Calculated properties

Compound & Symmetry & System & Functional & Remark & Result & experiment \\
\hline
hexagonal Ni$_{3}$N & - & - & PBE & doubtful: it includes the strain energy of another functional's geometry & E$_{f}$ 0.06 eV per atom & - \\
Sn2Si3Ge3 & P21 & 2 + 2 superlattice & GFN1-xTB (tight binding) & - & arithmetic mean of the Voigt and Reuss shear moduli 28.33 GPa; Young's modulus (Voigt–Reuss–Hill average) 75.43 GPa & - \\
CdCl$_{2}$ & - & sheet, parallel-stacked bilayer, Cl on top of Cl & r²SCAN+D3(BJ) & - & length of lattice vector a 3.825 angstrom; mean nearest-neighbour distance 2.643 angstrom; distance between the outermost atomic planes 9.449 angstrom; distance between the centres of the two layers 6.543 angstrom & - \\
Fe$_{2}$CoNiB$_{4}$ & Pm, #6 & 1/1 superlattice & PBE & - & net magnetization 0.17 Bohr magnetons per atom & - \\
Cd$_{3}$SSe$_{2}$ & Imm2, #44 & - & PET-OMAD-S+D3(BJ) (machine-learned potential) & - & volume per atom 26.1 Å3/atom & - \\
HfTiSe2TeS & P3m1 & 1 + 1 superlattice & PBE+D3(BJ) & - & volume per atom 23.1 Å3/atom & - \\
CrPCl & - & sheet & LDA & doubtful & E$_{vac}$ − E$_{VBM}$ 6.34 eV & - \\
Sn$_{2}$Ge$_{2}$SSe$_{3}$ & Pm, #6 & 4/4 superlattice & rev-vdW-DF2 & - & mean Ge–neighbor distance (3 nearest neighbors) 2.593 angstrom; mean Sn–neighbor distance (3 nearest neighbors) 2.759 angstrom & - \\
HfNbVTiSi$_{8}$ & Amm2, #38 & 2/2 superlattice & SevenNet-l3i5 (machine-learned potential) & - & volume per atom 14.8 Å3/atom & - \\
Ti4CN & I-4m2 & - & PET-OMAD-S (machine-learned potential) & - & E$_{f}$ -1.09 eV per atom & - \\
Co2Zn2O2TeSe & P3m1 & 1 + 1 superlattice & PBEsol & - & volume per atom 16.5 Å3/atom & - \\
CdZnSSe & P3m1, #156 & - & PBE0@PBE & - & calculated E$_{g}$ 2.91 eV & Cd0.5Zn0.5S0.5Se0.5 (wurtzite, P63mc): band gap = 2.45 eV (film, 300 K, optical transmission) \\